{"formula": "Ga2CuAgO4", "sg": "P-6m2, no. 187", "xc": "r²SCANh", "calculated band gap [eV]": 1.4}
{"formula": "Ga3Pd2", "sg": "P-3m1, no. 164", "xc": "DFT (PBEsol)", "D(E) averaged from about 0.2 eV below to about 0.2 eV above EF [states/eV per atom]": 0.283, "polycrystalline shear modulus in the Voigt-Reuss-Hill approximation [GPa]": 43.87, "Young's modulus (Voigt–Reuss–Hill average) [GPa]": 117.5, "elastic stiffness c11 [GPa]": 177.2, "elastic stiffness c12 [GPa]": 88.39, "elastic stiffness c13 [GPa]": 88.49}
{"formula": "A-type yttrium sesquioxide", "case": "uniaxially strained by +0.75% along [1-100]", "xc": "DFT (PBEsol)", "remark": "without LO-TO splitting", "highest optical phonon frequency at Γ [1/cm]": 506, "lab value": "unstrained Y2O3 (Ia-3): highest zone-centre phonon 592 cm⁻¹ (powder, Raman)"}
{"formula": "In2Al5As4P3", "sg": "R3m", "xc": "SCAN+rVV10", "calculated minimum direct energy gap [eV]": 1.376}
{"formula": "triclinic CaGe2O5", "case": "-1% (100) biaxial strain", "xc": "hybrid DFT (HSE06)", "lattice constant a [Å]": 5.470, "unit-cell edge length b [Å]": 5.464, "c-axis lattice parameter [Å]": 6.836, "density [g/cm^3]": 4.892, "avg. NN distance rNN [Å]": 1.828, "shortest Ge–X distance (X in the first shell) [Å]": 1.742, "lab value": "CaGe2O5 (P-1): c = 6.862 Å (powder X-ray diffraction, on the paper's own axes); unstrained CaGe2O5 (phase not stated): density 4.86 g/cm³"}
{"formula": "Al2CuPd", "sg": "Fm-3m, no. 225", "xc": "DFT (PBEsol)", "remark": "without LO-TO splitting", "highest optical phonon frequency at Γ [1/cm]": 288}
{"formula": "Cd2Zn2Se3Te", "sg": "Pm, no. 6", "xc": "SG4", "bulk modulus [GPa]": 52}
{"formula": "Ge2Sn2S3Se", "sg": "Cm, no. 8", "xc": "DFT (PBEsol)", "lowest Γ-point phonon frequency excluding acoustic modes (imaginary reported as negative) [1/cm]": 32.04}
{"formula": "In2SrBa2", "sg": "P-3m1, no. 164", "xc": "hybrid DFT (HSE06)", "mean atomic volume [Å³ per atom]": 44}
{"formula": "PtMn2Ge", "sg": "P4/mmm, no. 123", "case": "uniaxially strained by -3.6% along [100]", "xc": "DFT (r2SCAN)", "magnetic moment per atom [μB per atom]": 2.0}
{"formula": "CdMgSTe", "sg": "R3m, no. 160", "case": "+2% (0001) biaxial strain", "xc": "MS1", "energy relative to the unstrained structure [meV per atom]": 5.693, "average in-plane normal stress (+ tensile, − compressive) [GPa]": 1.644}
{"formula": "Hg3CdTe4", "sg": "I-42m, no. 121", "case": "at 1 gigapascals", "xc": "DFT (r2SCAN)", "remark": "without LO-TO splitting", "highest optical phonon frequency at Γ [1/cm]": 153}
{"formula": "Mg5SSe4", "sg": "R3m, no. 160", "xc": "r²SCAN-L", "mean atomic volume [Å³ per atom]": 25}
{"formula": "Au3RhV4", "sg": "I4/mmm, no. 139", "case": "lattice parameters set to Ta4RhAu3 values", "xc": "DFT (PBEsol)", "lowest Γ-point phonon frequency excluding acoustic modes (imaginary reported as negative) [1/cm]": -41.42}
{"formula": "ZrSHCl", "sg": "R3m, no. 160", "case": "+2.4% strain along [1-100], no Poisson relaxation", "xc": "HSE06+D3(BJ)", "calculated band gap [eV]": 2.9}
{"formula": "Nb2Ta2Hf", "sg": "C2/m, no. 12", "xc": "DFT (r2SCAN)", "remark": "without LO-TO splitting", "highest optical phonon frequency at Γ [1/cm]": 162}
{"formula": "SnAg2MgSSe3", "sg": "Cm, no. 8", "xc": "r²SCAN+SOC", "mean atomic volume [Å³ per atom]": 26}
{"formula": "TeCl3", "sg": "Cm, no. 8", "case": "at 6 gigapascals", "xc": "HSE06+D3", "lowest Γ-point phonon frequency excluding acoustic modes (imaginary reported as negative) [1/cm]": 60.37}
{"formula": "AlBa2O3Br", "sg": "P4/nmm, no. 129", "xc": "GAM", "hole eff. mass (directional harmonic avg.) [mₑ]": 1.572}
{"formula": "CaLaS2", "sg": "P4/mmm", "xc": "hybrid DFT (HSE06)", "remark": "doubtful: it includes the strain energy of another functional's geometry", "ΔEf [eV atom⁻¹]": -2.3}
{"formula": "defect chalcopyrite ZnGa2Te4", "sg": "I-4", "xc": "DFT (PBEsol)", "mean atomic volume [Å³ per atom]": 30}
{"formula": "InRuZr2", "sg": "P4/mmm, no. 123", "xc": "WC", "D(E) averaged from about 0.2 eV below to about 0.2 eV above EF [states/eV per atom]": 0.807, "average Fermi velocity [10⁵ m/s]": 2.658}
{"formula": "BeGeN2", "sg": "I-42d", "xc": "TPSS", "electron effective mass [mₑ]": 0.29}
{"formula": "GaAuTiSc", "sg": "P4mm, no. 99", "xc": "HSE12", "calculated band gap [eV]": 0.0}